- ZnGa4As4S (space group R3m), (11-20) surface plane, 6.0 Å film: hybrid DFT (HSE06) electron affinity 4.5 eV
- sodium hexachlorozirconate (Na2ZrCl6) (space group R-3), free-standing 2D crystal, 4 layers: MS-PBEl electron affinity 4.1 eV
- cadmium oxide (CdO), (110) thin film, about 11 Å thick, with Zn for the outermost Cd: DFT (r2SCAN) electron affinity 5.1 eV
- La2AsSb (space group P63/mmc), (11-20) surface, 6.6 Å film: hybrid DFT (HSE06) electron affinity 3.3 eV
- KHS (space group R3m), (11-20) surface, 12.3 Å film: DFT (r2SCAN) electron affinity 1.3 eV
- bismuth niobate (BiNbO4) (space group I4_1/a), (001) surface plane, 8.4 Å film: r²SCAN+rVV10 electron affinity 4.2 eV
- KMoPO5Cl (space group P4/nmm), (100) surface plane, 6.4 Å film: hybrid DFT (HSE06) electron affinity 3.2 eV
- Ca2MgO3 (space group P-3m1), (11-20) surface plane, 9.7 Å film: hybrid DFT (HSE06) electron affinity 1.2 eV
- Sr2In2O5 (space group C2/m), (100) surface plane, 9.6 Å film: hybrid DFT (HSE06) electron affinity 2.1 eV
- CrPS3Te, Co substituting for Cr in a sheet, 1 in 6: DFT (LDA) electron affinity 5.4 eV
- Ca2BeN2 (space group I4/mmm), (100) surface plane, 7.0 Å film: TASK electron affinity 1.0 eV
- Ag3PTe4 (space group Pmn2_1), (100) surface plane, 13.0 Å film: DFT-PBEsol electron affinity 4.1 eV
- KInO2 (space group P6_3/mmc), (11-20) surface plane, 5.0 Å film: HISS electron affinity 1.8 eV
- HgZnSeTe (space group Pmn2_1), (010) surface plane, 8.7 Å film: DFT (r2SCAN) electron affinity 3.9 eV
- MgLa2SnO6 (space group R-3), (11-20) surface plane, 8.5 Å film: DFT-PBEsol electron affinity 3.3 eV
- Zn2ZrF8 (space group C2/m), (001) surface plane, 8.5 Å film: hybrid DFT (HSE06) electron affinity 2.7 eV
- Pb3Sn2S3Se2 (space group I4mm), (110) surface plane, 11.8 Å film: optPBE-vdW electron affinity 3.3 eV
- GaAlSe2, free-standing 2D crystal: WC (remark: doubtful) electron affinity 3.5 eV
- K2Cd3SnP4 (space group Cm), (010) surface plane, 4.3 Å film: BEEF-vdW electron affinity 2.8 eV
- zirconium titanate (ZrTiO4) (space group C2/m), (001) surface plane, 7.2 Å film: hybrid DFT (HSE06) electron affinity 2.7 eV
- CaAg2Se2 (space group P-3m1), (11-20) surface plane, 4.3 Å film: DFT-PBEsol electron affinity 3.6 eV
- molybdenum ditelluride (MoTe2) (space group P-6m2), free-standing 2D crystal, 4 layers: rVV10 electron affinity 4.1 eV; vs measured: MoTe2 (P63/mmc): electron affinity 4.14 eV (film, 5.6 nm, UPS valence edge combined with the Tauc gap)
- Ga3N2P (space group Cmc2_1), (010) surface plane, 8.8 Å film: r²SCAN+D4 electron affinity 3.7 eV
- Al2GaPAs2 (space group Imm2), (010) surface plane, 17.8 Å film: DFT-PBEsol electron affinity 4.4 eV
- Cs2KRhF6 (space group Fm-3m), (110) surface, 6.4 Å film: vdW-DF3-opt2 electron affinity 2.3 eV
- LaNiSb (space group P6_3/mmc), (11-20) surface plane, 8.7 Å film: DFT-PBEsol electron affinity 3.7 eV
- TlGeI3 (space group Pnma), (010) surface plane, 8.6 Å film: DFT (r2SCAN) electron affinity 3.3 eV
- GeTiSe3 (space group R-3), free-standing 2D crystal, 2 layers: rVV10 electron affinity 5.1 eV
- RbScO2, (110) thin film, about 10 Å thick (on the ordered crystal's own axes): DFT-PBEsol electron affinity 1.5 eV
- SrCaSn (space group F-43m), (110) surface, 13.6 Å film: SCAN electron affinity 2.8 eV
- InGaPSb (space group Cm), (010) surface, 6.3 Å film: DFT (r2SCAN) electron affinity 4.6 eV
- Pb2CdSeTe2 (space group C2/m), (110) surface, 8.3 Å film: DFT (LDA) electron affinity 3.9 eV